Formula & Space group & System & Theory & Remark & Ionization energy [eV] & experiment \\
\hline
Ta2O5 & Pmmn & (010) surface, 19.5 Å film & DFT (PBE) & - & 5.42 & - \\
cubic AlSb & - & (110) face, 8.7 Å thick & PBEsol+D3 & - & 4.88 & ionisation energy 5.15 eV (single crystal, (110) face, photoelectric threshold) \\
MgCd2C3N6 & C2/m, monoclinic & (010) face, 5.2 Å thick & DFT (PBEsol) & - & 5.08 & - \\
zinc-blende ZnSe & - & (110) face, 8.1 Å thick & LDA+U & - & 6.10 & ionisation energy 6.82 eV ((110) face) \\
ZrSiO4 & F-43m, cubic & (110) face, 8.8 Å thick & DFT (r2SCAN) & - & 6.05 & - \\
Ge3SSeTe & P3m1, trigonal & (11-20) face, 7.9 Å thick & DFT-LDA & - & 4.94 & - \\
ZrNCl & R-3m, rhombohedral & sheet, layer count 2 & HSEsol & - & 7.32 & - \\
SnGeS2 & Pmc2_1, orthorhombic & sheet, 1 layer thick & PBE0@PBE & doubtful & 5.73 & - \\
wurtzite InSb & - & (10-10) face, 4.0 Å thick & hybrid DFT (HSE06) & - & 5.24 & InSb (F-43m): ionisation energy 4.77 eV \\
In2WO6 & P4_2/mnm, tetragonal & (001) face, 4.8 Å thick & DFT (r2SCAN) & - & 5.39 & - \\
marcasite-type OsP2 & - & (010) face, 11.8 Å thick & DFT (r2SCAN) & - & 5.56 & - \\
Ge2Sb4SeTe7 & Cm, monoclinic & sheet, layer count 2 & DFT (r2SCAN) & doubtful & 4.22 & - \\